{"compound": "monoclinic CoPtCu₁₀", "space_group": "C2/m", "system": "at 3 GPa", "method": "EAM (force field)", "remark": "without LO-TO splitting", "highest phonon wavenumber at q = 0 (without LO–TO splitting) [1/cm]": 302}
{"compound": "orthorhombic PbGa₂Te₄", "space_group": "Cccm", "method": "MS0", "calculated VBM–CBM gap [eV]": 0.82}
{"compound": "monoclinic RbKCaSnO₄", "space_group": "P2/m", "system": "-1.5% biaxial strain in the (001) plane", "method": "PBEsol", "remark": "without LO-TO splitting", "highest phonon wavenumber at q = 0 (without LO–TO splitting) [1/cm]": 522}
{"compound": "monoclinic ScVO₄", "space_group": "P2/c", "system": "-2.4% uniaxial strain along [010]", "method": "r2SCAN", "remark": "without LO-TO splitting", "highest phonon wavenumber at q = 0 (without LO–TO splitting) [1/cm]": 868, "experiment": "unstrained ScVO4 (I41/a): highest zone-centre phonon = 826.1 cm⁻¹ (powder, Raman)"}
{"compound": "rhombohedral ordered In₀.₆Al₀.₄As", "space_group": "R3m", "system": "+1.5% uniaxial strain along [0001]", "method": "vdW-DF3-opt1", "E_strained − E_unstrained [meV atom⁻¹]": 1.740, "uniaxial stress (tension positive) [GPa]": 1.475}
{"compound": "monoclinic Ag₂Au₂SnPbO₄", "space_group": "C2", "method": "PBEsol", "remark": "doubtful", "static k value": 16.0}
{"compound": "orthorhombic MoCo", "space_group": "Pmma", "method": "PBEsol", "V/N [Å^3/atom]": 12.5}
{"compound": "orthorhombic I₄BrF₃", "space_group": "Imm2", "method": "rVV10", "reciprocal of the direction-averaged inverse hole effective mass [m0]": 1.055, "Voigt–Reuss–Hill shear modulus [GPa]": 4.47, "Hill Young's modulus EH [GPa]": 12.05, "highest Gamma-point phonon wavenumber of the calculated cell [1/cm]": 392.5, "enthalpy of mixing ΔH_mix from the Cmcm end members IBr and IF [meV atom⁻¹]": -12.62, "polycrystalline Poisson's ratio ν (Hill average)": 0.347}
{"compound": "monoclinic Cs₃RbHFBr₂", "space_group": "Pm", "method": "r2SCAN", "electron effective mass [m0]": 0.71}
{"compound": "HfTiC2", "space_group": "Pmmn", "method": "r2SCAN", "λe-ph": 0.224, "electronic MFP λe (T = 300 K) [nm]": 18.84}
{"compound": "monoclinic KTlTeSe₄", "space_group": "Cm", "system": "+0.8% biaxial strain in the (001) plane", "method": "PBEsol", "remark": "doubtful", "average high-frequency dielectric constant": 14.70, "orientationally averaged refractive index in the long-wavelength limit": 3.834}
{"compound": "orthorhombic V₃SnO₈", "space_group": "Immm", "method": "HSE06", "remark": "doubtful: the cell and its end members may not have kept one structure", "enthalpy of mixing ΔH_mix from the P42/mnm end members SnO₂ and VO₂ [meV atom⁻¹]": -17.59}
{"compound": "monoclinic ZnWO₄", "space_group": "P2/c", "system": "+1% uniaxial strain along [010]", "method": "HSE06", "V/N [Å^3/atom]": 11.1, "experiment": "unstrained ZnWO4 (P2/c): volume = 11.03 Å³/atom (diffraction)"}
{"compound": "CaBrF", "space_group": "F-43m", "method": "r2SCAN+D3(BJ)-ATM", "highest Gamma-point phonon wavenumber of the calculated cell [1/cm]": 245.3}
{"compound": "monoclinic ordered CdBr₁.₅Cl₁.₅", "space_group": "C2", "system": "at 1.5 GPa", "method": "optB88-vdW", "V/N [Å^3/atom]": 27.6}
{"compound": "Ca2AuZn3", "space_group": "Cm", "method": "r2SCAN", "lattice parameter a [angstrom]": 10.44, "lattice parameter b [angstrom]": 4.546, "unit-cell edge length c [angstrom]": 7.312, "mass density [g/cm^3]": 6.270, "nearest-neighbor distance averaged over all atoms [angstrom]": 2.770, "lattice parameter β (conventional cell) [degrees]": 133.7}
{"compound": "tetragonal MgZn₄Se₂Te₃", "space_group": "I4̄m2", "system": "-1.2% uniaxial strain along [001]", "method": "SevenNet-l3i5 (machine-learned potential)", "E_strained − E_unstrained [meV atom⁻¹]": 0.341, "uniaxial stress (tension positive) [GPa]": -0.318}
{"compound": "orthorhombic Pt₆ZnGa", "space_group": "Cmmm", "method": "r2SCAN+SOC", "density of states within about 0.4 eV of the Fermi energy [states/eV per atom]": 0.813}
{"compound": "trigonal BaIrSiO₆", "space_group": "P312", "system": "-2% uniaxial strain along [11-20]", "method": "r2SCAN", "remark": "without LO-TO splitting", "highest phonon wavenumber at q = 0 (without LO–TO splitting) [1/cm]": 754}
{"compound": "SrO2", "space_group": "Cmcm", "system": "+2% biaxial strain in the (001) plane, other dimensions held", "method": "PBEsol", "E_strained − E_unstrained [meV atom⁻¹]": 5.804, "half-trace of the in-plane stress tensor (compression negative) [GPa]": 2.553}
{"compound": "monoclinic Be₃ZnSe₃Te", "space_group": "Pm", "method": "PBEsol", "reciprocal of the direction-averaged inverse hole effective mass [m0]": 0.337, "Voigt–Reuss–Hill shear modulus [GPa]": 40.18, "Hill Young's modulus EH [GPa]": 100.9, "polycrystalline Poisson's ratio ν (Hill average)": 0.255, "longitudinal sound velocity vl (polycrystalline) [km s⁻¹]": 5.013}
{"compound": "orthorhombic CaZnSSe", "space_group": "Pmm2", "method": "evGW0@r2SCAN", "calculated VBM–CBM gap [eV]": 3.31}
{"compound": "monoclinic LaHS₂", "space_group": "P2₁/m", "system": "-3% uniaxial strain along [100], other dimensions held", "method": "PET-MAD-S 1.6 (machine-learned potential)", "lowest Γ-point phonon frequency excluding acoustic modes (imaginary reported as negative) [1/cm]": 54.74}
{"compound": "NaMoTl2F6", "space_group": "Fm-3m", "method": "HSE06", "lowest Γ-point phonon frequency excluding acoustic modes (imaginary reported as negative) [1/cm]": 23.08}